Computed values

DFT (r2SCAN) run on Ti2TaWC4 in P2/m finished: formation energy = -0.8 eV/atom
OFR2 run on Mn2ZnGaGe2 in Cmcm (remark: doubtful: it includes the strain energy of another functional's geometry) finished: formation energy = -0.1 eV/atom
BLYP run on Zr3VO in Pm-3m (remark: doubtful: it includes the strain energy of another functional's geometry) finished: formation energy = -1.0 eV/atom
hybrid DFT (HSE06) run on Mg2AuAg in Fm-3m (remark: doubtful: it includes the strain energy of another functional's geometry) finished: formation energy = -0.4 eV/atom
hybrid DFT (HSE06) run on NiPtH6 in R-3 finished: formation energy = 0.1 eV/atom
TM run on NiAgIn in F-43m finished: formation energy = 0.2 eV/atom
DFT-LDA run on ordered In0.8Al0.2N in I-4m2 (remark: doubtful: it includes the strain energy of another functional's geometry) finished: formation energy = -0.5 eV/atom
DFT-LDA run on LaCoO3 in R-3c (remark: doubtful: it includes the strain energy of another functional's geometry) finished: formation energy = -2.7 eV/atom [measured: formation enthalpy = -1232 kJ/mol (powder, 298.15 K, acid solution calorimetry)]
SCAN+rVV10 run on ZrGa2Al in I-4m2 finished: formation energy = -0.6 eV/atom
PET-OMAD-S (machine-learned potential) run on ZrAl in P4/mmm finished: formation energy = -0.5 eV/atom [measured: ZrAl (Cmcm): formation enthalpy = -85 kJ/mol, or -0.44 eV/atom]
HSE06+D3(BJ) run on copper aluminium diselenide in P4_2/m (remark: doubtful: it includes the strain energy of another functional's geometry) finished: formation energy = -0.6 eV/atom
SevenNet-l3i5 (machine-learned potential) run on CdBi4Sb4Se in R3m finished: formation energy = 0.0 eV/atom
BEEF-vdW run on Zn2Hf2BiSb in Imma (remark: doubtful: it includes the strain energy of another functional's geometry) finished: formation energy = -0.2 eV/atom
BEEF-vdW run on La4O in Pm-3m finished: formation energy = -1.1 eV/atom
DFT (r2SCAN) run on In2At3 in I4_1/amd finished: formation energy = -0.5 eV/atom
MS1 run on Sr2MgO2ClBr in I4mm finished: formation energy = -2.7 eV/atom
MACE-MPA-0 (machine-learned potential) run on WRu3 in P6_3/mmc finished: formation energy = -0.1 eV/atom
OFR2 run on C15b CaMgNi4 finished: formation energy = -0.2 eV/atom
revTPSS run on ordered Ca2Ta0.5Nb0.5As3 in C2 (remark: doubtful: it includes the strain energy of another functional's geometry) finished: formation energy = -0.7 eV/atom
SG4 run on Ba2Al4Si3Ge in P-4m2 finished: formation energy = -0.3 eV/atom
vdW-DF3-opt1 run on Rh2IrAl3 in P4/mmm (remark: doubtful: it includes the strain energy of another functional's geometry) finished: formation energy = -1.0 eV/atom
r²SCAN+rVV10 run on ordered In0.6Ga0.2Al0.2P in R3m (remark: doubtful: it includes the strain energy of another functional's geometry) finished: formation energy = -0.4 eV/atom
PET-OMAD-S (machine-learned potential) run on SnPb5S2Te4 in Cm finished: formation energy = -0.4 eV/atom
DFT (PBEsol) run on CaLaZn in I4mm finished: formation energy = -0.1 eV/atom